{"formula": "CuBe", "sg": "Pm-3m", "case": "(100) surface, 16.0 Å slab, relaxed in the 1×1 cell, cut between atomic planes 1.34 Å apart, with Cu outermost on one side and Be on the other", "xc": "r2SCAN", "E_vac − EF (on the side cut with Cu outermost) [eV]": 4.55, "E_vac − EF (on the side cut with Be outermost) [eV]": 3.92}
{"formula": "elemental rhodium", "sg": "Fm-3m", "case": "(7 7 -1) face, unreconstructed, vicinal to (110)", "xc": "RPBE on rescaled PBEsol geometries", "remark": "not checked against measurements", "E_vac − EF [eV]": 4.48}
{"formula": "elemental magnesium", "sg": "P63/mmc", "case": "(0001) slab, 15.4 Å slab, relaxed in the 1×1 cell, cut between atomic planes 2.57 Å apart", "xc": "r2SCAN", "E_vac − EF [eV]": 3.82, "observed": "Mg (hcp, P63/mmc): work function 3.84 eV ((0001) face)"}
{"formula": "TiN", "sg": "Fm-3m", "case": "(113) surface, unreconstructed, vicinal to Ti-ended (111), lowest-energy edge termination in PBEsol at midway chemical potentials, whose least coordinated atom is N with 3 neighbours, with 1.3 more N atoms per period than the crystal and its terraces would have", "xc": "r²SCAN+rVV10 on rescaled PBEsol geometries", "remark": "not checked against measurements", "E_vac − EF [eV]": 4.51, "observed": "TiN (Fm-3m): work function 4.7 eV"}
{"formula": "iridium", "sg": "Fm-3m", "case": "cleavage fracture along a (111) sheet of H_i defects, 31.27 H per nm² or 2 per primitive cell of the plane, neutral cell, cut between atomic planes 2.22 Å apart, with H on the relaxed surface after cleaving", "xc": "r2SCAN", "E_vac − EF (of the face with H) [eV]": 5.51}
{"formula": "tantalum monophosphide", "sg": "I41md", "case": "(100) slab, NbAs-type structure, 16.6 Å slab, relaxed in the 1×1 cell, a cut that shares one atomic plane's atoms between the two sides, with Ta and P outermost on both sides", "xc": "r2SCAN", "remark": "r2SCAN probably overstates the clean faces' magnetism; the clean faces are a reconstruction, which may need heat to form", "E_vac − EF (the lower of its 2 distinct values) [eV]": 4.44, "E_vac − EF (the higher of its 2 distinct values) [eV]": 4.74}
{"formula": "Al(111) with Sn in a quarter of its top layer", "xc": "PBEsol", "remark": "the added element's arrangement is assumed", "E_vac − EF [eV]": 4.22}
{"formula": "Cu3Pd", "sg": "Pm-3m", "case": "(111) slab, L12 structure, 17.0 Å slab, relaxed in the 1×1 cell, cut between atomic planes 2.12 Å apart, with Cu and Pd outermost on both sides", "xc": "r2SCAN", "E_vac − EF [eV]": 4.80}
{"formula": "platinum", "sg": "Fm-3m", "case": "(223) slab, unreconstructed, vicinal to (111)", "xc": "PBEsol", "remark": "not checked against measurements", "E_vac − EF [eV]": 5.75, "observed": "Pt (Fm-3m): work function 5.3 eV (electrode metal)"}
{"formula": "moly disilicide", "case": "(3 3 -2) face, C11b structure, unreconstructed, vicinal to (110), lowest-energy edge termination in PBEsol at midway chemical potentials, whose least coordinated atom is Si with 5 neighbours, with 1 more Si atom per period than the crystal and its terraces would have", "xc": "r²SCAN+rVV10 on rescaled PBEsol geometries", "remark": "not checked against measurements", "E_vac − EF [eV]": 4.30}
{"formula": "Rh2Si", "sg": "Pnma", "case": "(001) slab, Co2Si-type structure, axes b < a < c, 22.1 Å slab, relaxed in the 1×1 cell, cut between atomic planes 0.80 Å apart, with Rh outermost on both sides", "xc": "r2SCAN", "remark": "r2SCAN probably overstates the clean faces' magnetism", "E_vac − EF [eV]": 4.65}
{"formula": "elemental silicon", "sg": "Fd-3m", "case": "cleavage fracture along a (111) sheet of Ni_i defects, 1.95 Ni per nm² or 1 per 4 primitive cells of the plane, neutral cell, cut between atomic planes 2.36 Å apart, with Ni on the relaxed surface after cleaving", "xc": "r2SCAN", "remark": "may depend on the slab's thickness", "E_vac − EF (of the face with Ni) [eV]": 4.72}
{"formula": "copper", "sg": "Fm-3m", "case": "cleavage along a (111) plane doped with Sn at Cu sites, 6.03 Sn per nm² or 1 per 3 primitive cells of the plane, neutral cell, cut between atomic planes 2.06 Å apart, with Sn on the relaxed surface after cleaving", "xc": "r2SCAN", "E_vac − EF (of the face with Sn) [eV]": 4.29}
{"formula": "Ti2AlC", "sg": "P63/mmc", "case": "(11-20) slab, MAX-phase structure, 12.2 Å slab, relaxed in the 1×1 cell, cut between atomic planes 1.53 Å apart, with Ti, Al and C outermost on both sides", "xc": "r2SCAN", "remark": "may depend on the slab's thickness; r2SCAN probably overstates the clean faces' magnetism", "E_vac − EF [eV]": 3.30}